DFT results

rhombohedral Cs2Pd2Pt [#166] | DFT (r2SCAN) | atomic volume 41 Å3/atom
cubic ITl [#225] | DFT (r2SCAN) | atomic volume 44 Å3/atom; vs lab value: ITl (Pm-3m): volume 36.99 Å³/atom (diffraction)
hexagonal LaNiZn [#189] | DFT (r2SCAN) | atomic volume 20 Å3/atom
monoclinic ordered Ga0.5Al1.5O3 [#8] | DFT (r2SCAN) | atomic volume 10 Å3/atom
NbPtAu [P4/nmm] | DFT (r2SCAN) | atomic volume 17 Å3/atom
monoclinic BiO6Rb3Zr [#5] | r2SCAN+rVV10 | atomic volume 18 Å3/atom
tetragonal Be4LaN4Rb [#125] | DFT (r2SCAN) | atomic volume 13 Å3/atom
triclinic AcB2C2Th [#2] | DFT (r2SCAN) | atomic volume 17 Å3/atom